Computed values

Q: What does r2SCAN+U+rVV10 give for Ni(NO3)2 (space group P2_1/c)?
A: The bulk modulus is 48 GPa.

Q: What does the study of adsorption in BEEF-vdW (on RPBE's structures) give for the (110) surface of ScZrN2 (space group P4/mmm)?
A: The spread of the adsorption energy of H over BEEF-vdW's ensemble is 0.22 eV, the spread of the adsorption energy of OH over BEEF-vdW's ensemble is 0.31 eV and the spread of the adsorption energy of H less that of OH over BEEF-vdW's ensemble is 0.12 eV.

Q: What does r2SCAN+U, at the ground state's structure give for CaLuAlO4 (space group Pnma)?
A: The estimated depth of Ce³⁺'s 5d level below the conduction band is 0.32 eV.

Q: What does r2SCAN+U give for thortveitite-type Mn2P2O7 (space group C2/m)?
A: The volume is 11.5 Å³/atom.
Experiment gives it a volume of 11.45 Å³/atom (diffraction).

Task: estimate the DD-r2SCANH with spin-orbit coupling result for B6As (space group R-3m).
Answer: excess of the least direct gap over the band gap by DD-r2SCANH 0.18 eV

Task: estimate the r2SCAN+rVV10 result for CdZn3S4 (space group R3m).
Answer: net magnetic moment 0.00 μB/atom

Task: estimate the r²SCAN result for the Ti3W10C13 (0001) surface (space group P6_3/mmc).
Answer: surface energy 4.24 J/m2

Q: What does r²SCAN give for Zr2Ta2C3 (space group C2/m)?
A: The formation energy is -0.87 eV/atom.

Q: What does r2SCANh give for Ag15CuGa8B8O32 (space group C2)?
A: The theoretical band gap with spin-orbit coupling is 1.46 eV, the density is 6.63 g/cm³ and the energy above competing phases is 93 meV/atom.

Q: What does r²SCAN give for RhSi (space group P2_1/c)?
A: The volume is 13.7 Å³/atom.
In experiments on it, the volume is 13.04 Å³/atom (diffraction).

Q: What does HSE give for Bi14Mo5O36 (space group C2)?
A: The volume is 15.3 Å³/atom.

Task: estimate the r²SCAN result for the WMo2Se6 (001) surface (space group Cmcm).
Answer: ionization energy 5.40 eV